Simulation summary

formula; space group; case; functional; remark; result; observed
monoclinic Ge₃Ni₂Pt₂Si; #6; +1% [001] uniaxial strain, lateral dimensions fixed; PBE; -; "average DOS within approximately ±0.2 eV of the Fermi level 0.403 states/eV per atom; strain energy E_s 0.968 meV atom⁻¹; σ (uniaxial, tension positive) 1.828 GPa"; -
rhombohedral AlGa; #166; -2% (0001) biaxial strain; rSCAN; -; average DOS within approximately ±0.2 eV of the Fermi level 0.374 states/eV per atom; -
trigonal HfReS₂Se₂; #156; (0001) biaxial strain, ε_∥ = +3%, ε_⊥ = 0; rev-vdW-DF2; -; "average DOS within approximately ±0.2 eV of the Fermi level 0.482 states/eV per atom; strain energy E_s 24.63 meV atom⁻¹; mean in-plane stress (negative in compression) 6.096 GPa"; -
orthorhombic NbO₄V; #65; -; LDA (VWN); -; "average DOS within approximately ±0.2 eV of the Fermi level 0.628 states/eV per atom; spin polarization around the Fermi energy 82.69 %; highest spin magnetic moment among all atomic sites 1.379 μ_B"; -
Zintl phase NaTl; -; -; optB86b-vdW; -; "average DOS within approximately ±0.2 eV of the Fermi level 0.360 states/eV per atom; mean Fermi velocity ⟨v_F⟩ 6.825 10⁵ m/s"; -
orthorhombic AlInMn; #69; (010) biaxial strain, ε_∥ = -2.4%, ε_⊥ = 0; PBEsol; -; "average DOS within approximately ±0.2 eV of the Fermi level 0.561 states/eV per atom; spin polarization around the Fermi energy -9.05 %; highest spin magnetic moment among all atomic sites 1.494 μ_B; strain energy E_s 11.02 meV atom⁻¹; mean in-plane stress (negative in compression) -4.341 GPa"; -
1T-Se₂Ta; -; at p = 2 GPa; PBE; -; "average DOS within approximately ±0.2 eV of the Fermi level 0.458 states/eV per atom; mean Fermi velocity ⟨v_F⟩ 6.022 10⁵ m/s"; -
rhombohedral F₆MnW; #148; +1.6% (0001) biaxial strain; PBE; -; "average DOS within approximately ±0.2 eV of the Fermi level 0.816 states/eV per atom; spin polarization around the Fermi energy -100 %; highest spin magnetic moment among all atomic sites 4.518 μ_B"; -
trigonal HfN₃W₂; #164; at p = 16 GPa; PBE; -; average DOS within approximately ±0.2 eV of the Fermi level 0.395 states/eV per atom; -
monoclinic CoNiSi₂; #4; -; PBE; -; average DOS within approximately ±0.2 eV of the Fermi level 0.418 states/eV per atom; -
Cd6As3Bi; R-3m; -; revTPSS; -; average DOS within approximately ±0.2 eV of the Fermi level 0.377 states/eV per atom; -
B2 AlIr; Pm-3m; -; SCAN; doubtful: the average over energy may be far from the value at the Fermi level itself, and can even change the other way; average DOS within approximately ±0.2 eV of the Fermi level 0.237 states/eV per atom; -
Au; Im-3m; -; r2SCAN; -; "average DOS within approximately ±0.2 eV of the Fermi level 0.272 states/eV per atom; mean Fermi velocity ⟨v_F⟩ 14.64 10⁵ m/s"; -
FeAl; Pm-3m; -; RPBE; -; "average DOS within approximately ±0.2 eV of the Fermi level 1.153 states/eV per atom; mean Fermi velocity ⟨v_F⟩ 2.939 10⁵ m/s; spin polarization around the Fermi energy -78.16 %; highest spin magnetic moment among all atomic sites 0.770 μ_B"; ordered moment 0 μB (for Fe)
rhombohedral AsIn₂N; #160; -; WC; -; "average DOS within approximately ±0.2 eV of the Fermi level 0.189 states/eV per atom; mean Fermi velocity ⟨v_F⟩ 3.789 10⁵ m/s"; -
cubic BLaRh₃; #221; +2.25% [001] uniaxial strain, lateral dimensions fixed; PBEsol; -; "average DOS within approximately ±0.2 eV of the Fermi level 0.736 states/eV per atom; strain energy E_s 7.309 meV atom⁻¹; σ (uniaxial, tension positive) 6.658 GPa"; -
monoclinic GeNiPtSi; #4; -; SCAN; -; average DOS within approximately ±0.2 eV of the Fermi level 0.396 states/eV per atom; -
cubic CdCo₃N; #221; -; r2SCAN; -; "average DOS within approximately ±0.2 eV of the Fermi level 0.548 states/eV per atom; spin polarization around the Fermi energy -53.18 %; highest spin magnetic moment among all atomic sites 1.296 μ_B"; -
TiSiC2; Pmm2; -; PBEsol; -; "average DOS within approximately ±0.2 eV of the Fermi level 0.397 states/eV per atom; mean Fermi velocity ⟨v_F⟩ 4.712 10⁵ m/s"; -
trigonal MoNiW; #156; -; PBEsol; -; "average DOS within approximately ±0.2 eV of the Fermi level 1.069 states/eV per atom; mean Fermi velocity ⟨v_F⟩ 3.471 10⁵ m/s; unscreened plasma energy averaged over polarisation directions 5.912 eV; ab-plane unscreened plasma frequency 6.859 eV; c-axis Drude plasma frequency 3.280 eV; direction-averaged ρλ 7.652 10⁻¹⁶ Ω m²"; -
tetragonal N₄Ta₃W₃; #99; +1% [110] uniaxial strain; LDA; -; average DOS within approximately ±0.2 eV of the Fermi level 0.303 states/eV per atom; -
orthorhombic Al₂As₃GaInN; #38; -; PBEsol; -; average DOS within approximately ±0.2 eV of the Fermi level 0.174 states/eV per atom; -
Au3Ag3Sn2; Amm2; -2.4% biaxial strain in the (001) plane; PBE; doubtful; "average DOS within approximately ±0.2 eV of the Fermi level 0.306 states/eV per atom; strain energy E_s 6.302 meV atom⁻¹"; -
rhombohedral AgAs₂Sn₂; #166; -; PBEsol; -; average DOS within approximately ±0.2 eV of the Fermi level 0.352 states/eV per atom; -